First-principles data

TiIn3 [I4/mmm, no. 139] / DFT-PBEsol / mean density of states in a window of roughly ±0.2 eV centred on E_F: 0.516 states/eV per atom / average Fermi velocity: 4.394 10⁵ m/s / VRH shear modulus G: 47.38 GPa / VRH-averaged elastic modulus E: 119.7 GPa / single-crystal elastic constant C11: 136.3 GPa / single-crystal elastic constant C12: 77.87 GPa
Zr2Co2BiSb [P-4m2], 1 + 1 superlattice / WC (remark: doubtful) / electron effective mass: 1.64 m_e
SnGeSi2O8 [C2/m] / LAK / enthalpy of formation: -2.30 eV per atom
Al6P2As3Sb [P3m1, no. 156] / optB86b-vdW / enthalpy of formation: -0.45 eV per atom
Li2RbPSe4 [I-42m] / DFT-r2SCAN / enthalpy of formation: -0.96 eV per atom
Cd2Zn3S2Te3 [R3m, no. 160] / PET-MAD-S 1.6 (machine-learned potential) / B_0: 50 GPa
ZnTl2Se4 [I-42m] / MGGAC / hole conductivity effective mass (directional harmonic mean): 0.283 m_e
hexagonal MgB2, -1.5% uniaxial strain along [11-20] / DFT-HSE06 (remark: doubtful: the cell isn't fully relaxed) / calculated band gap: 0.00 eV; vs experimental value: unstrained MgB2 (P6/mmm): band gap 0 eV (a metal, no gap)